Computed values

| formula | space group | case | method | result | experiment |
|---|---|---|---|---|---|
| hexagonal TiWCP | P6̄m2 | +1% uniaxial strain along [0001] | optB86b-vdW | V/N 12 Å^3/atom | - |
| monoclinic ordered GeS₀.₅Se₀.₅ | P2₁/m | +1.5% uniaxial strain along [010] | LDA | harmonic mean of the directional hole effective masses 0.326 m_0; E_strained − E_unstrained 0.978 meV/atom; σ (uniaxial, tension positive) 1.104 GPa | - |
| Co6PtNi | P4/mmm | - | SevenNet-0 (machine-learned potential) | lowest ω_opt(Γ) (< 0 if imaginary) 97.28 cm⁻¹ | - |
| cubic ordered Ba₀.₅Sr₀.₅Hf₀.₅Ti₀.₅O₃ | F4̄3m | at 5 GPa | PBEsol | V/N 13 Å^3/atom | - |
| ψ-Au₃In₂ | - | -1% biaxial strain in the (0001) plane | MACE-MPA-0 (machine-learned potential) | V/N 22 Å^3/atom | - |
| orthorhombic CsB₂VO₆ | Pmn2₁ | - | PBE+U | heat of formation -2.6 eV per atom | - |
| rhombohedral octalithium plumbate (Li₈PbO₆) | R3̄ | -1.6% uniaxial strain along [0001] | WC | V/N 9 Å^3/atom | unstrained Li8PbO6 (R-3): volume = 9.24 Å³/atom (diffraction) |
| RbPbI2Br | Pmmm | at 3 GPa | PBEsol | V/N 38 Å^3/atom | - |
| triclinic Ag₂NiMo₂O₈ | P1̄ | - | r2SCAN | maximum local spin moment 1.700 Bohr magnetons | - |
| trigonal ordered Mg₀.₅Zn₀.₅S₀.₇₅Se₀.₂₅ | P3m1 | - | GLLB-SC | harmonic mean of the directional hole effective masses 0.475 m_0 | - |
| zirconium(IV) sulfide (ZrS₂) | - | two-dimensional structure, +1% uniaxial strain along a shortest lattice vector | PBE | electron affinity (EA) 5.2 eV | - |
| BaTiO3 | Amm2 | -1.6% uniaxial strain along [100] | PET-MAD-S 1.6 (machine-learned potential) | V/N 13 Å^3/atom | unstrained BaTiO3 (Amm2): volume = 12.87 Å³/atom (diffraction) |